At the r2SCAN meta-GGA level, LaRhGa4 (space group Pmma) shows a volume of 19 Å³ per atom.
At the r2SCAN+rVV10 level, C4H10Cl2S2Zn (space group P21/c) shows a volume of 12 Å³ per atom. As measured, it has a volume of 12.70 Å³/atom (170 K, diffraction).